First-principles data

According to WC, AgZrTa [Cmme] (remark: doubtful: it includes the strain energy of another functional's geometry) has a ΔE_f of 0.01 eV/atom.
According to MACE-MPA-0+D3(BJ) (machine-learned potential), KCdPO4 [I-4] has a B_0 of 46 GPa.
According to DFT-LDA, AgCNTe [Cm] has a volume of 27.5 Å^3/atom.
According to rev-vdW-DF2, YInSe3 [P3m1] has a hole conductivity effective mass (directional harmonic mean) of 0.499 m_e, a shear modulus (VRH average) of 15.92 GPa, a Young's modulus (Voigt–Reuss–Hill average) of 41.20 GPa, an elastic modulus C11 of 72.60 GPa and an elastic modulus C12 of 27.42 GPa.
According to PET-OMAD-S (machine-learned potential), BeZnS2 [I-42d] has a lowest zone-centre optic mode frequency (negative when imaginary) of 112.7 1/cm, an orientation-averaged phonon thermal conductivity at 300 K of 21.35 W/(m K), a κ_L (⊥ c, 300 K) of 21.88 W/(m K), a lattice thermal conductivity κ_L along c at 300 K of 20.30 W/(m K) and an isotropic average of the lattice thermal conductivity tensor at 300 K in the absence of isotopic disorder of 22.79 W/(m K).
According to r²SCAN, Pt4AgTiCu4 [Pmmm] (at 5 GPa) has an electronic DOS in a window of about ±0.2 eV centered on the Fermi energy of 0.472 states/eV per atom.
According to PET-OMat-S (machine-learned potential), Hg2Cu3S5 [R3m] has a lowest zone-centre optic mode frequency (negative when imaginary) of 23.23 1/cm.
At the GGA-PBEsol level, SrCaCu2 [Fm-3m] (remark: without LO-TO splitting) shows a top zone-centre optical mode of 174 1/cm.
At the HISS level, TaNb3Mo4 [Pmmm] (+0.8% uniaxial strain along [010]) shows a computed band gap of 0.00 eV.
At the PET-OMat-S (machine-learned potential) level, K2TeBr6 [I4/m] shows a volume of 36.9 Å^3/atom. In the lab, K2TeBr6 (Fm-3m) shows a volume of 34.47 Å³/atom (diffraction).
According to rev-vdW-DF2, Ba3SrSi2S8 [C2] has a ΔE_f of -1.75 eV/atom.
According to GFN1-xTB (tight binding), AlB3P2As2 [P3m1] has a volume of 14.5 Å^3/atom.
At the TM level, Cs2SnCl4I2 [I4/mmm] (remark: doubtful) shows a hole conductivity effective mass (directional harmonic mean) of 1.085 m_e.
According to GGA-PBEsol, hexagonal Ni3In (+3% biaxial strain in the (11-20) plane) has a lowest zone-centre optic mode frequency (negative when imaginary) of 84.83 1/cm.
At the PET-OMAD-S (machine-learned potential) level, kesterite Ag2ZnSiSe4 shows a lowest zone-centre optic mode frequency (negative when imaginary) of 27.03 1/cm, an orientation-averaged phonon thermal conductivity at 300 K of 0.739 W/(m K), a κ_L (⊥ c, 300 K) of 0.762 W/(m K), a lattice thermal conductivity κ_L along c at 300 K of 0.694 W/(m K) and an isotropic average of the lattice thermal conductivity tensor at 300 K in the absence of isotopic disorder of 0.744 W/(m K).
At the PET-OMAD-S (machine-learned potential) level, AgTlS [Pnma] shows a volume of 22.8 Å^3/atom.
At the r²SCAN level, AgCu2AuSn2 [I4mm] shows an electronic DOS in a window of about ±0.2 eV centered on the Fermi energy of 0.295 states/eV per atom.
At the GGA-PBEsol level, Cs2KNaOI2 [Immm] (+2.4% biaxial strain in the (001) plane) shows a mean high-frequency relative permittivity of 3.219 and an isotropically averaged refractive index n(λ → ∞) of 1.794.
According to SevenNet-l3i5 (machine-learned potential), Lu3ScS3O4 [Amm2] has a volume of 15.6 Å^3/atom.
According to optPBE-vdW, CuNb2S6 [P-1] has a volume of 22.2 Å^3/atom.
At the GGA-PBEsol level, CsRbCdMg2O4 [Cm] shows a lowest zone-centre optic mode frequency (negative when imaginary) of 29.07 1/cm, a mean high-frequency relative permittivity of 3.787 and an isotropically averaged refractive index n(λ → ∞) of 1.946.
According to MS1, SnGe2As3 [Cm] (remark: doubtful: it includes the strain energy of another functional's geometry) has a ΔE_f of -0.03 eV/atom.
According to HSE12, Sc2GeO5 [Cmc21] (remark: doubtful) has a hole conductivity effective mass (directional harmonic mean) of 1.665 m_e.
At the r²SCAN level, Pt4Pd6LiCu [I4/mmm] shows a ρ of 14.29 g/cm3, an average nearest-neighbor distance of 2.679 Å, a lattice parameter a of 3.908 Å, a length of lattice vector c of 22.67 Å, a mean Cu–neighbor distance (12 nearest neighbors) of 2.651 Å and a mean Li–neighbor distance (12 nearest neighbors) of 2.651 Å.
According to HSE, Ga3AlPAs3 [R3m] (+1.2% biaxial strain in the (11-20) plane) has a volume of 22.7 Å^3/atom.
According to GGA-PBEsol, Li2CdI4 [P-42m] (+2.4% biaxial strain in the (001) plane) has a volume of 35.9 Å^3/atom.
According to rev-vdW-DF2, Hf2Zr2GeSi [C2] has an electronic DOS in a window of about ±0.4 eV centered on the Fermi energy of 0.525 states/eV per atom and a ΔE_mix vs. I422 Hf4GeSi and I422 Zr4GeSi of -6.639 meV/atom.
At the PET-OMAD-S+D3(BJ) (machine-learned potential) level, CuAlSe2 [Pm] (at 0.5 GPa) shows a lowest zone-centre optic mode frequency (negative when imaginary) of 72.93 1/cm.
According to GGA-PBEsol, Mo2ZrCN2 [P3m1] (remark: without LO-TO splitting) has a top zone-centre optical mode of 660 1/cm.
According to PET-MAD-S 1.6 (machine-learned potential), SnGe3S8 [P-4] has a volume of 25.3 Å^3/atom.
According to r2SCAN+rVV10, Zr3Nb3Ir2 [R32] (on the lattice of Ti3Nb3Ir2) has an electronic DOS in a window of about ±0.2 eV centered on the Fermi energy of 0.698 states/eV per atom.
At the WC level, SiC [P42/mnm] (-0.8% biaxial strain in the (001) plane) shows a volume of 10.7 Å^3/atom. In experiments on unstrained SiC (R3m), the volume is 10.35 Å³/atom (diffraction).